First-principles data

At the DFT-PBEsol level, InAlP₂ (#156) (uniaxial ε_[11̄00] = +3%, ε⊥ = 0) shows a hole effective mass (harmonic mean over directions) of 0.251 m0, an energy difference ΔE with respect to the unstrained lattice of 7.918 meV per atom and a longitudinal stress in uniaxial tension (+) or compression (−) of 3.814 GPa.
According to DFT-r2SCAN, K₃W₄O₁₂ (#229) (P = 12 GPa) has an average volume per atom of 12 Å³/atom.
According to DFT-r2SCAN, Sb₅Al₃P₄As₄ (#1) (remark: doubtful: it relaxed to a cell whose proportions differ from the given one's by over 8%) has a hole effective mass (harmonic mean over directions) of 0.501 m0.
Experiment gives Zn3As2 (Pn-3m) a volume of 19.61 Å³/atom (diffraction). At the DFT-PBE level, zinc arsenide (Zn₃As₂) (#224) shows an average volume per atom of 21 Å³/atom.